Calculated properties

formula; symmetry; theory; enthalpy of formation [eV per atom]; experimental value
BaY2S4; Cmcm; r2SCAN; -2.46; -
cristobalite-type BPO4; -; r2SCAN; -2.48; -
NbTcCo; Imma; r2SCAN; -0.12; -
gallium tin oxide Ga2SnO3; P21/m, no. 11; r2SCAN+rVV10; -1.49; -
magnesium zinc beryllium sulfide MgZnBeS3; R3m, no. 160; r2SCAN+rVV10; -1.20; -
zirconium silicide ZrSi6; R-3m, no. 166; r2SCAN; -0.10; -
copper ruthenium oxide Cu2RuO5; Cmmm, no. 65; r2SCAN; -0.79; -
scandium telluride Sc2Te3; R-3c, no. 167; r2SCAN+rVV10; -1.41; -
InTaN; P-3m1; r2SCAN; -0.33; -
B2 Mg1 O4; P21/c, no. 14; r2SCAN; -2.72; -
TiMn2 intermetallic; P63/mmc, no. 194; r2SCAN; -0.13; formation enthalpy -86.75 kJ/mol (298 K, drop calorimetry)
hafnium tungsten nitride Hf3WN6; I212121, no. 24; r2SCAN; -1.47; -